crystal; space group; case; functional; remark; V/N [A^3/atom]; experiment
Ti2Rh4Ni2B; I4/mmm; [110] axis strained uniaxially by +2%; MACE-MPA-0 (machine-learned potential); -; 13; -
TaMo6; R-3m; -; EAM (force field); -; 16; -
Cs2RbIrO6; Fm-3m; -; rev-vdW-DF2; -; 19; -
Ta5CoSi2; P-4m2; -; MS0; -; 15; -
CaRhCl6; R-3; -; PET-MAD-S 1.6 (machine-learned potential); -; 24; -
C6H14F2N2O10Sn2; P-1; 3 GPa; r2SCAN+rVV10; -; 9; C6H14F2N2O10Sn2 (P-1) at ambient pressure: volume = 9.83 Å³/atom (diffraction)
ordered SrMg0.25Zn0.75Ge; Imm2; -; GGA-PBEsol; -; 24; -
TiNb3Ga4; Pmm2; -; PET-OMat-S (machine-learned potential); -; 17; -
K2HfTaO6; P4/mmm; P4/mmm-ordered, unlike-pair fraction 67%; PET-OMAD-S (machine-learned potential); -; 13; -
Nb2CoAl3; Cmmm; -; SOGGA11; -; 15; -
Ca2HfSc3Ir4; C222; -; r2SCAN meta-GGA; -; 22; -
MgVSbO6; Cm; -; LDA+U; -; 11; -
Ba2Ag4CuGe3; P-4m2; (001) plane strained biaxially by +1.5%; r2SCAN meta-GGA; -; 23; -
CoPtIr2Ge2Si6; Pm; (001) plane strained biaxially by -1%; GGA-PBEsol; -; 15; -
Ag2S3; R-3m; at 2.5 GPa; rVV10; -; 18; -
Mg4La2PtLi; Amm2; -; AM05; -; 24; -
HgIn7; Fm-3m; -; GGA-PBEsol; -; 25; -
Co2OS; Pmmn; -; CHGNet 0.3.0 (machine-learned potential); doubtful: it relaxed to a cell whose proportions differ from the given one's by over 8%; 12; -
BaSrCo4P8; P4/mmm; +2% biaxial strain in the (001) plane; DFT-LDA; -; 17; -
CAuClSe; Cmcm; (010) plane strained biaxially by -1.5%; r2SCAN+D3(BJ); -; 26; -
ordered W0.75Mo0.25O3; Pmm2; -; SevenNet-l3i5 (machine-learned potential); -; 15; -
rutile WO2; P42/mnm; at 1.5 GPa; PET-MAD-S 1.6 (machine-learned potential); -; 11; WO2 (P21/c) at ambient pressure: volume = 11.09 Å³/atom (diffraction)
CuScTe2; I-42d; -; SevenNet-l3i5 (machine-learned potential); -; 31; -
Co6Sn5Al; Cmmm; collinear AFM, moments changing sign from one (001) plane to the next; r2SCAN meta-GGA; -; 15; -
TiRuRhAl; F-43m; -; DFT-LDA; -; 13; -
rocksalt InP; -; (001) plane strained biaxially by -1%; GGA-PBEsol; -; 20; unstrained InP (F-43m): volume = 25.41 Å³/atom (diffraction)
RaMn2Bi2; I4/mmm; -; GGA-PBEsol; not the ground state; 28; -
Sc6AsN5; P31m; -; r2SCAN meta-GGA; -; 16; -
CsYbBr3; Pm-3m; -; r2SCAN meta-GGA; doubtful: two programs disagree under PBEsol; 36; -
CaPdGa; P21/c; -; r2SCAN meta-GGA; -; 21; -
ZrTi3B2; P-1; -; r2SCAN meta-GGA; -; 14; -
Ti2Nb2Ge3; R-3m; -; OFR2; -; 18; -